Calculated properties

DFT (r2SCAN) gives MgZn2CdTeSSe2 [Pm] an electron band mass of 0.15 mₑ. MS2 gives SnGe2Si5 [R3m] an atomic volume of 22.4 Å^3/atom. Experimentally, SnSe2 (P-3m1) has an electronic permittivity of 10.7 (in the basal plane) and a refractive index of 3.26 (at 589 nm, middle principal value). DFT (PBEsol) predicts that SnSe2 [I-42d] (remark: doubtful: it relaxed to a cell whose proportions differ from the given one's by over 8%) has an average electronic part of the relative permittivity of 8.514 and a zero-frequency electronic refractive index (directional average) of 2.918. DFT (r2SCAN) gives Hf2N [I41/amd] a theoretical density of 13.21 g cm⁻³, an avg. NN distance rNN of 2.215 angstrom, a lattice parameter a of 4.458 angstrom, a c-axis length of 9.384 angstrom and a mean Hf-site bond distance (CN = 3) of 2.227 angstrom. vdW-DF3-opt1 predicts that RbBC [P63/mmc] has a lowest zone-center optical phonon frequency (negative if imaginary) of 66.40 cm^-1. DFT (PBEsol) predicts that LiAgGa2S4 [I-42m] (-1.2% biaxial strain in the (001) plane) has a lowest zone-center optical phonon frequency (negative if imaginary) of 60.20 cm^-1. DFT (r2SCAN) gives In2Al3P4Sb [R3m] ((11-20) plane strained biaxially by +2%, remaining dimensions unchanged) (remark: without LO-TO splitting) a highest Γ-point phonon frequency of 427 cm^-1. MACE-MPA-0 (machine-learned potential) predicts that Be2Si2P3Sb [C2] has a θD^el of 472.3 K. DFT (PBEsol) gives InAl3Sb4 [I-42m] (-1% biaxial strain in the (100) plane) an E_strained − E_unstrained of 1.445 meV/atom and a half-trace of the in-plane stress tensor (compression negative) of -0.770 GPa. optPBE-vdW predicts that Rb5AuI4 [I4/mmm] has an atomic volume of 49.7 Å^3/atom. BEEF-vdW gives TiAgCu [I4mm] (on the lattice of ZrAgCu) (remark: without LO-TO splitting) a highest Γ-point phonon frequency of 186 cm^-1. DFT (PBEsol) predicts that Ta2BeNb3 [R-3m] has a formation energy per atom of 0.16 eV atom⁻¹.